Computed values

- Pb2BiInTeSe3 (Pmmm): r2SCAN+rVV10 formation enthalpy -0.5 eV/atom
- Sr3BiN (Pm-3m): HSE06 with spin-orbit coupling ΔEg (smallest vertical gap minus band gap, HSE06 with SOC) 0.00 eV, HSE06 band gap reduction due to spin-orbit coupling 0.34 eV
- CrReO4 (C2/m): r2SCAN+U density ρ 8.13 g/cm^3, energy above the convex hull of competing phases 0 meV/atom, DOS at EF 0.08 per eV per atom
- ScSb3Te6 (C2/m): r2SCAN+rVV10 volume 33 A^3/atom
- Sc4MnRuIn2 (P4/mmm): DFT (r2SCAN) calculated bandgap 0.0 eV
- CaMnTiN3 (C2/m): DFT (r2SCAN) magnetization M 0.0 Bohr magnetons per atom
- TaFe2As3 (P63/mcm): r2SCAN+rVV10 density ρ 8.81 g/cm^3, energy above the convex hull of competing phases 146 meV/atom, E_coh per atom 4.75 eV/atom, DOS at EF 0.38 per eV per atom
- BaTi8O16 (C2/c): r2SCAN+U max. atomic moment 0.55 μ_B, volume magnetization μ0M 0.00 T, ferromagnetic stabilization energy relative to the lowest competing magnetic order -7 meV per magnetic atom
- Mg7VO8 (P4/mmm): r2SCAN+U max. atomic moment 2.16 μ_B, volume magnetization μ0M 0.00 T, ferromagnetic stabilization energy relative to the lowest competing magnetic order -214 meV per magnetic atom
- SnW2Se6 (Pc): r2SCAN+rVV10 volume 24 A^3/atom
- LaAgRuO4 (P-1): DFT (r2SCAN) max. atomic moment 1.04 μ_B, volume magnetization μ0M 0.00 T, ferromagnetic stabilization energy relative to the lowest competing magnetic order -17 meV per magnetic atom
- Na2HfS3 (C2/m), metal: Na, start: crystal: DFT (r2SCAN) reductive stability limit versus sodium metal 0.35 V, first-step Na uptake capacity 167 mAh/g, oxidative decomposition voltage relative to sodium metal 2.42 V, Na capacity of the first oxidation step 167 mAh/g, voltage window width ΔV (vs. Na) 2.07 V
- BaFeTe3 (P42/m): DFT (r2SCAN) density ρ 5.58 g/cm^3, energy above the convex hull of competing phases 102 meV/atom, E_coh per atom 3.51 eV/atom, DOS at EF 0.18 per eV per atom
- LaCu2O4 (C2/c): spin-polarised G0W0@HSE06 onset of empty d states above EC in HSE06-based G0W0 0.00 eV
- Al6Ge (P-4m2): DFT (r2SCAN) formation enthalpy 0.0 eV/atom
- KFe2Se3 (Cmcm): r2SCAN+rVV10 max. atomic moment 3.17 μ_B, volume magnetization μ0M 0.00 T, ferromagnetic stabilization energy relative to the lowest competing magnetic order -485 meV per magnetic atom; vs measured: ordered moment = 2.1 μB (for Fe, give or take 0.1, at 5 K, by neutron diffraction, on a polycrystal)
- Sr2MgS3 (P63/mmc): r2SCAN+rVV10 formation enthalpy -2.0 eV/atom
- AlGe5 (Cmcm): DFT (r2SCAN) volume 22 A^3/atom
- Y2MgZrSe6 (Fdd2), NSP calculation: r2SCAN+rVV10 density ρ 4.87 g/cm^3, E_coh per atom 5.08 eV/atom
- Na5LiB6O12 (C2), compare: mixture: DFT (PBEsol) DFT energy gap at the PBEsol level 6.36 eV
- Mn3SiO8 (C2/c): r2SCAN+U magnetization M 0.0 Bohr magnetons per atom
- HfTaN3 (R3c): DFT (r2SCAN) volume 12 A^3/atom
- Mn3SiBi2 (P-6m2): r2SCAN+rVV10 density ρ 7.90 g/cm^3, energy above the convex hull of competing phases 213 meV/atom, E_coh per atom 3.38 eV/atom, DOS at EF 0.62 per eV per atom
- Ti2Mn (I4/mmm): DFT (r2SCAN) density ρ 5.66 g/cm^3, energy above the convex hull of competing phases 25 meV/atom, E_coh per atom 4.26 eV/atom, DOS at EF 0.68 per eV per atom